{"compound": "Zn3Ta2O8", "space_group": "No. 15", "system": "Sn incorporated on the Ta sublattice (SnTa), sublattice concentration 1/4", "measured": "undoped Zn3Ta2O8 (C2/c): band gap 4.5 eV (powder, UV-Vis diffuse reflectance)", "method": "DFT-HSE06", "calculated largest energy gap near the Fermi level [eV]": 4.080, "calculated highest occupied to lowest unoccupied eigenvalue gap [eV]": 0.636, "net μ_spin per cell [μB]": 1, "maximum site-projected spin moment [μB]": 0.658}
{"compound": "cobalt diselenide", "space_group": "No. 227", "system": "(001) slab, slab thickness = 11.9 Å", "method": "DFT-PBEsol", "surface energy [J m⁻²]": 0.47}
{"compound": "BaScAs", "space_group": "No. 129", "system": "(101) slab, slab thickness = 15.9 Å", "method": "BEEF-vdW", "work function Φ [eV]": 2.54}
{"compound": "NaFeH3", "space_group": "No. 194", "method": "DFT-r2SCAN", "lattice parameter a [Å]": 5.079, "lattice constant c [Å]": 4.542}
{"compound": "SrNi6P2", "space_group": "No. 123", "system": "neutral Ni interstitial (Ni_i), 36-atom host supercell", "method": "DFT-PBEsol", "density of states within about 0.4 eV of the Fermi energy [states/eV per atom]": 1.095, "near-EF spin polarization [%]": -6.04, "maximum site-projected spin moment [μB]": 0.162}
{"compound": "pyrochlore europium stannate", "system": "neutral vacant Eu site (VEu), 44-atom cell, μi = μi(pure element)", "method": "DFT-r2SCAN", "E_f [eV]": 12.54}
{"compound": "Mg8Bi", "space_group": "No. 139", "method": "optB86b-vdW", "density of states within about 0.2 eV of the Fermi energy [states/eV per atom]": 0.408}
{"compound": "Ti2Pt3S5Se5", "space_group": "No. 1", "system": "Sc incorporated on the Ti sublattice (ScTi) (next to 3 S and 3 Se), sublattice concentration 1/4", "method": "rVV10", "density of states within about 0.4 eV of the Fermi energy [states/eV per atom]": 0.238}
{"compound": "In2Ga2Se3Te", "space_group": "No. 6", "system": "freestanding sheet, 1-layer", "method": "PET-OMAD-S+D3(BJ) (machine-learned potential)", "formation energy from the elements [eV/atom]": -0.29}
{"compound": "NbWTi2O8", "space_group": "Pmmm", "system": "Hf substituting for Ti (site 1 of 2), 1 in 6", "method": "DFT (LDA)", "density of states within about 0.4 eV of the Fermi energy [states/eV per atom]": 0.526}
{"compound": "plutonium trichloride", "space_group": "No. 176", "system": "(0001) slab, slab thickness = 10.4 Å", "method": "LDA+U+SOC", "magnetic moment [μB per atom]": 1.13}
{"compound": "indium sulfide", "space_group": "No. 36", "system": "freestanding sheet, 2-layer stack", "measured": "bulk In2S3 (β, I41/amd): smallest direct gap 2.03 eV (300 K, optical)", "method": "HSEsol", "calculated direct gap Eg,dir [eV]": 2.598}
{"compound": "CoPbO6At", "space_group": "No. 149", "system": "(11-20) slab, slab thickness = 5.2 Å", "method": "DFT-HSE06", "calculated direct gap Eg,dir [eV]": 1.151}
{"compound": "CsK2I2Br", "space_group": "No. 65", "method": "MS-PBEl", "remark": "doubtful: it includes the strain energy of another functional's geometry", "formation energy from the elements [eV/atom]": -1.66}
{"compound": "La8Ge3Se5", "space_group": "No. 166", "method": "r2SCAN+SOC", "density of states within about 0.4 eV of the Fermi energy [states/eV per atom]": 0.287}
{"compound": "Pt3NiAl2", "space_group": "No. 12", "system": "Ag incorporated on the Pt sublattice (AgPt) (next to 6 Al, 2 Ni and 4 Pt), sublattice concentration 1/18", "method": "r2SCAN+SOC", "density of states within about 0.4 eV of the Fermi energy [states/eV per atom]": 0.367}
{"compound": "Ba2ZnO3", "space_group": "No. 15", "method": "r2SCAN+D3(BJ)", "remark": "doubtful: it includes the strain energy of another functional's geometry", "formation energy from the elements [eV/atom]": -2.51}
{"compound": "CrPd4", "space_group": "No. 87", "system": "(001) slab, slab thickness = 7.7 Å", "method": "DFT-PBEsol", "remark": "not the ground state", "work function Φ [eV]": 4.93}
{"compound": "Ag2CuAl2", "space_group": "No. 160", "system": "(11-20) slab, slab thickness = 8.6 Å", "method": "DFT-PBEsol", "density of states within about 0.2 eV of the Fermi energy [states/eV per atom]": 0.361}
{"compound": "La6NbO12", "space_group": "R-3", "system": "(11-20) surface, 10.2 Å film", "method": "DFT-HSE06", "remark": "doubtful: it includes the strain energy of another functional's geometry", "surface energy [J m⁻²]": 0.88}
{"compound": "Cr3W4CN6", "space_group": "No. 156", "system": "vanadium incorporated on the W sublattice (site 3 of 4), 8.33% V doping", "method": "SOGGA", "remark": "doubtful: the cells may be in different spin or electronic states, so their differences needn't come from the stated change", "net μ_spin per cell [μB]": 0.592}
{"compound": "TiNbCSn", "space_group": "No. 187", "method": "DFT-PBEsol", "density of states within about 0.4 eV of the Fermi energy [states/eV per atom]": 0.522}
{"compound": "chalcopyrite zinc tin antimonide", "measured": "band gap 0.4 eV", "method": "B3LYP", "calculated largest energy gap near the Fermi level [eV]": 0.557, "calculated highest occupied to lowest unoccupied eigenvalue gap [eV]": 0.557}
{"compound": "antimony oxysulfide", "space_group": "No. 36", "measured": "Sb2OS2 (P-1): volume 21.36 Å³/atom (diffraction)", "method": "DFT-PBEsol", "atomic volume [Å³ per atom]": 20.6}